Computed values

crystal	space group	theory	remark	calculated band gap [eV]	measured
Pu₂NaBr₆	#146	HSE	-	0.93	-
2H-NbS₂	-	HSE	-	0.53	band gap = 0 eV (a metal, no gap)
Tl2RuBrCl5	Fmm2	r2SCAN+rVV10	-	0.30	-
VCo7	Fm-3m	r²SCAN	-	0.00	-
ZnLa₂Se₄	#227	HSE	-	0.99	ZnLa2Se4 (phase not stated): band gap = 1.86 eV
Ag₂F₃	#15	HSE	-	2.26	-
Nb₃Tl₂Br₉	#12	HSE	-	1.41	-
MgLiPS₄	#82	r²SCAN	-	3.10	-
Ti₃ZrCa₄Ge₄O₂₀	#2	HSE	-	4.64	-
CoLi₂Na₂TeO₆	#5	HSE	-	3.60	-
HgCu₂RbCl₆	#2	r2SCAN+U+rVV10	-	0.19	-
InCu₂Sm₂	#127	r²SCAN	4f levels left out	0.00	-